cubic CeOs4P12 in No. 204; vdW-DF3-opt2; E_form: -0.66 eV/atom
InSb2S4Cl in C2/m; MS2; theoretical smallest direct gap: 1.86 eV [observed: band gap 1.8 eV (UV-vis diffuse reflectance)]
Cs in Im-3m; r2SCAN+D3; V/N: 119.8 Å³/atom [observed: volume 111.66 Å³/atom (78 K, diffraction)]
monoclinic rubidium tetrachloroaurate (RbAuCl4) in No. 15; r2SCAN+rVV10; binding energy per atom relative to free atoms: 2.83 eV/atom
orthorhombic Fe4O5 in No. 63; RPBE; isotropic shear modulus: 50.5 GPa; aggregate Young's modulus: 137 GPa; Poisson's ratio (polycrystalline average): 0.357; elastic modulus C11: 274 GPa; elastic modulus C12: 118 GPa; elastic modulus C13: 106 GPa
hexagonal Laves phase NbFe2; r2SCAN-L; Nb spin moment: 0.20 μ_B; Fe spin moment: 2.04 μ_B
rock-salt TmTe in Fm-3m, 4f electrons in the valence, on the r2SCAN+U structure; r2SCAN0; theoretical band gap: 1.19 eV [observed: band gap 0.3 eV (approximate value)]
MgAgAs-type ErPdSb; vdW-DF3-opt2; a: 6.507 Å [observed: a = 6.472 Å (single crystal, single-crystal X-ray diffraction)]
rhombohedral potassium magnesium carbonate (K2Mg(CO3)2) in No. 166; revTPSS, Reuss's bound, as under hydrostatic pressure; bulk modulus B: 42 GPa [observed: bulk modulus 57 GPa (single crystal, synchrotron single-crystal XRD in a diamond-anvil cell)]
hexagonal YNiAl in No. 189; r2SCAN; V/N: 18.1 Å³/atom
La2Ti2O7 in P21; PBEsol; E_form: -3.44 eV/atom
cubic cobalt triantimonide (CoSb3) in No. 204; RPBE; bulk modulus B: 78 GPa [observed: bulk modulus 93 GPa (skutterudite)]